We ran PBEsol+U on vanadium on the hafnium site in a sheet of HfSTe (+2% in-plane biaxial strain, 25% V doping) (remark: doubtful) and found that its work function is 5.4 eV. In the lab, VTe2 (P-3m1) shows a work function of 4.7 eV (film, 1 layer, (001) face, 300 K, synchrotron photoemission). When a sheet of 1T-VTe2 (P-3m1) (3 layers) is calculated with PBE+D3(BJ), the work function is 4.6 eV. When a (10$\bar{1}$0)-oriented thallium monoselenide surface (P6$_3$/mmc, no. 194) (17.9 Å thick film) is calculated with PBE+D3(BJ), the work function is 4.9 eV. When a sheet of PtSSe (P3m1) (5 layers) is calculated with DFT (LDA) (remark: doubtful), the work function is 4.7 eV. We ran rev-vdW-DF2 on a sheet of Fe2PBr (P4mm) (4 layers) (remark: doubtful) and found that its work function is 4.6 eV. We ran DFT (PBE) on a (0 0 1)-oriented TaMoO$_4$ surface (P2$_1$/c, no. 14) (7.4 Å thick film) and found that its work function is 5.0 eV. We ran DFT (PBE) on a (1 0 0)-oriented Ti$_4$O$_5$ surface (I4/m, no. 87) (10.0 Å thick film) and found that its work function is 2.5 eV. When a (11$\bar{2}$0)-oriented TiCuAl surface (P3m1, no. 156) (6.9 Å thick film) is calculated with rev-vdW-DF2, the work function is 3.9 eV. In the lab, VO2 (P21/c) shows a work function of 4.81 eV. We ran rev-vdW-DF2 on the (0 0 1) facet of vanadium(IV) oxide(R) (4.3 Å thick film) and found that its work function is 5.2 eV. When a thin (010)-oriented layer of TaWSi$_4$ (~8 Å thick ({001} of the parent tetragonal lattice), outermost Si replaced by Al) is calculated with DFT (LDA), the work function is 3.2 eV. When a (1 1 0)-oriented Nb$_2$RhGa surface (Pmmm, no. 47) (11.6 Å thick film) is calculated with DFT (PBEsol), the work function is 4.7 eV. We ran DFT (PBEsol) on a (1 1 0)-oriented fluorite-type AuIn$_2$ surface (4.6 Å thick film) and found that its work function is 4.3 eV. When a (1 0 0)-oriented D022 titanium trialuminide surface (I4/mmm, no. 139) (3.8 Å thick film) is calculated with DFT (LDA), the work function is 4.4 eV. We ran DFT (PBEsol) on the (11-20) surface of Hf2Zr2CN3 (R3m) (8.1 Å film) and found that its work function is 3.1 eV. We ran DFT (PBEsol) on the (100) surface of D022 VPd3 (I4/mmm) (5.7 Å film) and found that its work function is 4.7 eV. We ran AM05 on a (11$\bar{2}$0)-oriented Cd$_4$S$_3$Te surface (R$\bar{3}$m, no. 166) (5.8 Å thick film) (remark: doubtful) and found that its work function is 4.8 eV. We ran DFT (r2SCAN) on a (100) film of ZrTiSi2 (about 10 Å thick (on the ordered crystal's own axes), with Hf for the outermost Zr) and found that its work function is 3.7 eV. We ran DFT (PBE) on a (001) film of Sr2AuC (about 10 Å thick, with Al for the outermost Au) and found that its work function is 2.3 eV. We ran DFT (PBE) on a (1 0 0)-oriented tantalum tetratelluride surface (P4/mcc, no. 124) (19.8 Å thick film) and found that its work function is 4.7 eV. We ran DFT (PBE) on phosphorus on the tellurium site (site 1 of 5) in a sheet of BiSb$_3$SeTe$_5$ (10% P substitution) (remark: doubtful) and found that its work function is 5.0 eV. We ran DFT (PBE) on a (0 0 1)-oriented Ti$_3$Te$_4$ surface (C2/m, no. 12) (18.6 Å thick film) and found that its work function is 4.6 eV. When MoN (phase not stated) is measured, the work function is 5.33 eV (capacitor top electrode material). When a (11$\bar{2}$0)-oriented δ1-molybdenum mononitride surface (5.7 Å thick film) is calculated with PW91, the work function is 4.4 eV. When a two-dimensional (2D) nanosheet of HfSeTe (P3m1, no. 156) (layer count 2) is calculated with vdW-DF-cx (remark: doubtful), the work function is 5.0 eV. When a (0 1 0)-oriented TaNbB$_2$ surface (Amm2, no. 38) (8.2 Å thick film) is calculated with DFT (PBEsol), the work function is 4.2 eV. Experiment gives Te (hexagonal, P3121) a work function of 4.95 eV. We ran r2SCAN+D4 on a (0001)-oriented trigonal tellurium surface (P3$_1$21, no. 152) (4.0 Å thick film) and found that its work function is 4.3 eV. We ran DFT (PBE) on the (110) surface of Ni3Cd2Sn2 (C2/m) (3.9 Å film) and found that its work function is 4.3 eV. We ran DFT (PBE) on a (0 0 1)-oriented FeMoSi$_2$ surface (P2$_1$, no. 4) (4.7 Å thick film) and found that its work function is 3.9 eV. We ran DFT (r2SCAN) on a thin (110)-oriented layer of titania (around 10 angstroms thick, outermost oxygen swapped out for selenium) and found that its work function is 5.7 eV. When the (11-20) surface of AlTaCSi (R3m) (6.1 Å film) is calculated with revPBE, the work function is 4.0 eV. In experiments on Hf (P63/mmc), the work function is 3.53 eV (thermal work function, thermionic). When the (11-20) surface of hcp Hf (P63/mmc) (8.0 Å film) is calculated with DFT (PBE), the work function is 3.2 eV. When the (100) surface of CoNiSi2 (P21) (8.8 Å film) is calculated with DFT (PBEsol), the work function is 5.0 eV. When a (1 1 0)-oriented NaCl-type holmium monosulfide surface (3.9 Å thick film) is calculated with DFT (PBE), the work function is 2.4 eV.